Computed values

With GGA-PBEsol, we obtain for A15 SnV3 (Pm-3n) (under uniaxial strain of -1% in the [110] direction) a volume per atom of 15 Å^3/atom. Experimentally, unstrained SnV3 (Pm-3n) has a volume of 15.39 Å³/atom (diffraction).

With HSE06+D3(BJ), we obtain for AlGaTe2Se (Cmc21) a volume per atom of 25 Å^3/atom.

With MACE-MPA-0 (machine-learned potential), we obtain for CdZn7Se2Te6 (Pmm2) (+1.6% biaxial strain in the (010) plane) a volume per atom of 30 Å^3/atom.

With r²SCAN, we obtain for PdNiSi4 (P4/mmm) a volume per atom of 14 Å^3/atom.

Calculations on ε1-Cu3Ge (Pmmn) (+2% biaxial strain in the (010) plane) with PET-OMAD-S (machine-learned potential) yield a volume per atom of 12 Å^3/atom.

With MACE-MPA-0 (machine-learned potential), we obtain for MnNiRhTa (I-4m2) (remark: not the ground state) a volume per atom of 14 Å^3/atom.

With PET-OMat-S (machine-learned potential), we obtain for SnNiPd (P42/mmc) a volume per atom of 18 Å^3/atom.

With PET-MAD-S 1.6 (machine-learned potential), we obtain for InLaF6 (Fm-3m) ((001) biaxial strain, ε = +1%) a volume per atom of 22 Å^3/atom.